DFT results

1. monoclinic Cu1 F2 O2 V1 [P2_1/c]: r²SCAN magnetic moment 0.12 μB/atom
2. cubic Mn3 Pt1 [Pm-3m]: GGA-PBEsol (remark: not the ground state) magnetic moment 0.43 μB/atom
3. monoclinic Cr3 Ni1 O16 P4 [Pm]: r²SCAN magnetic moment 0.42 μB/atom
4. monoclinic Pt1 Te4 V1 [P2/m]: WC magnetic moment 0.28 μB/atom
5. ordered CrICl0.5Br1.5, 2D sheet, +0.5% biaxial strain in its plane: GGA-PBE magnetic moment 0.75 μB/atom
6. monoclinic Ga2 Mn1 Mo1 [P2_1/m]: WC magnetic moment 0.60 μB/atom
7. MnNiGeSn [F-43m]: GGA-PBE magnetic moment 1.05 μB/atom
8. L10 iron platinum, at 1.5 GPa: GGA-PBEsol magnetic moment 1.60 μB/atom [experiment: FePt (P4/mmm) at ambient pressure: net moment = 1.7 μB/atom]